Calculations on neutral Bi(i) in half-Heusler YPtBi (24-site supercell) with DFT (PBE) yield a calculated HOMO-LUMO energy gap ΔEHL of 0.000 eV. Calculations on a C40 CrSi2(0001) slab (8.5 Å thick layer) with DFT (PBE) (remark: doubtful) yield a surface energy γ of 1.90 J/m^2. Calculations on a TiMo3C2N2(11-20) slab [P-3m1] (5.7 Å thick layer) with DFT-LDA yield a surface energy γ of 3.40 J/m^2. With DFT (PBEsol), we obtain for a CuAuSn(001) slab [I4/mmm] (6.4 Å thick layer) (remark: doubtful) an electronic DOS in a window of about ±0.2 eV centered on the Fermi energy of 0.379 states/eV per atom. Calculations on Al(Si) in Mg2SnSiO6 [R3] (1 in every 7 substituted) with DFT (PBE) yield a total magnetic moment per cell of 0.982 Bohr magnetons and a largest atomic spin magnetic moment of 0.040 Bohr magnetons. Calculations on defect chalcopyrite ZnGa2Te4 with DFT (PBE) yield an atomic volume of 31.6 A^3/atom. Calculations on a sheet of α-MgCl2 [R-3m] (1 layer) with HSE06@PBE yield an electron affinity χ of 1.75 eV. With hybrid DFT (HSE06), we obtain for Sr(Rb) (site 1 of 2) in Rb2SBr3I3 [R3m] (x_Sr = 25%) (remark: doubtful) a total magnetic moment per cell of 0.000 Bohr magnetons and a largest atomic spin magnetic moment of 0.000 Bohr magnetons. Calculations on a LaCu2Ge2(100) slab [I4/mmm] (6.4 Å thick layer) with DFT (r2SCAN) yield a workfunction of 3.97 eV. With PBE0, we obtain for the (11-20) surface of Sc2CSe [R3m] (5.7 Å film) an ionization energy of 4.32 eV. Calculations on a sheet of WMo2S6 [Cm] (3 layers) with r²SCAN+D3(BJ) (remark: doubtful) yield an ionization energy of 5.42 eV. With WC, we obtain for Sc2GaAl3N6 [C2/m] a mh* (harmonic average over directions) of 0.515 m_0. With PBEsol+D3(BJ), we obtain for AlGa2B3N3As3 [P-62m] an atomic volume of 15.0 A^3/atom. Calculations on neutral Sn(Si) (next to 4 Si) in SnSi7 [P-43m] (supercell size: 32 atoms, chemical potential limit: Sn-rich) with MACE-MPA-0 (machine-learned potential) yield a ΔEf of 0.42 eV. Calculations on TiTaSi2 [P-6m2] with PET-OMAD-S (machine-learned potential) yield a bulk modulus of 162 GPa. Calculations on a CaCN2(11-20) slab [R-3m] (5.6 Å thick layer) with SevenNet-0 (machine-learned potential) yield a surface energy γ of 0.60 J/m^2. Calculations on a sheet of In2TeSe [Cm] (2 layers) with r²SCAN+D3(BJ) yield an electron affinity χ of 4.20 eV. Calculations on In7GaSe8 [Pm] with r²SCAN+rVV10 (remark: doubtful: it includes the strain energy of another functional's geometry) yield a ΔEf of -0.64 eV per atom. With DFT (PBE), we obtain for a W3Ge2Si4(100) slab [C2/m] (16.0 Å thick layer) a workfunction of 4.53 eV. With DFT (PBE), we obtain for KNa5Sb2O8 [P2] (remark: doubtful: it includes the strain energy of another functional's geometry) an energy of mixing ΔE_mix (reference states: K3SbO4 and Na3SbO4, both in space group P2/c) of 0.529 meV atom⁻¹. Calculations on a fct FePt(101) slab (17.5 Å thick layer) with DFT (PBEsol) yield a ⟨dNN⟩ of 2.631 angstrom, a slab thickness between the outermost nuclei of 15.20 angstrom and a minimum interatomic distance of 2.607 angstrom. With DFT (PBE), we obtain for the (100) surface of HfPtGe2 [Pmn21] (7.7 Å film) a surface energy γ of 1.32 J/m^2. With DFT-LDA, we obtain for a NbP(110) slab [I41md] (14.2 Å thick layer) an ionization energy of 4.20 eV. With DFT (PBEsol), we obtain for CsI3 [Pnma] a lattice parameter a of 10.83 angstrom, a b lattice parameter of 6.797 angstrom, a c of 10.10 angstrom, a crystal density of 4.585 g/cm^3, a ⟨dNN⟩ of 3.129 angstrom and a minimum interatomic distance of 2.882 angstrom. In the lab, it shows a = 11.09, b = 6.86, c = 9.98 Å (diffraction, on the paper's own axes) and a density of 4.47 g/cm³ (orthorhombic, 298 K). Calculations on neutral v(W) (next to 1 Mo, 1 Nb, 3 Ta and 9 W) in TaNbW5Mo [R3m] (32-site supercell) with optB88-vdW yield an electronic DOS in a window of about ±0.4 eV centered on the Fermi energy of 0.565 states/eV per atom. Calculations on the (100) surface of SnSi3 [Pmn21] (6.0 Å film, hydrogen-capped) with DFT (r2SCAN) yield an electron affinity χ of 3.30 eV. With hybrid DFT (HSE06), we obtain for a (001)-cut slab of SnO2 (~8 Å thick, outermost Sn replaced by Ge) an electron affinity χ of 6.69 eV. Calculations on a 2D slab of Sb2O2BrI [P4mm] (N = 2 layers) with DFT-LDA yield a cleavage energy Ecl of 0.18 J/m^2. Calculations on Ta(W) in Mo7W [Im-3m] (1 in every 4 substituted) with DFT (PBEsol) yield a lattice parameter a of 6.270 angstrom, an average distance from the impurity site to the 8 nearest atoms of 2.734 angstrom and a ΔV_atom/V_atom of 0.342 %. With DFT (PBE), we obtain for neutral v(Nb) in WC-type NbN (-0.5% biaxial strain in the (0001) plane, 36-atom supercell) an electronic DOS in a window of about ±0.4 eV centered on the Fermi energy of 0.214 states/eV per atom. Calculations on As2Se3 [C2/m] with HSE06@PBE yield a calculated band-gap energy of 0.95 eV. Experimentally, As2Se3 (amorphous) has an optical gap of 1.7 eV (optical absorption edge). Calculations on demicheleite-(I) (BiSI) with LAK yield a calculated band-gap energy of 2.37 eV. Experiment gives BiSI (Pnma) an optical gap of 1.56 eV (light polarised E parallel to c).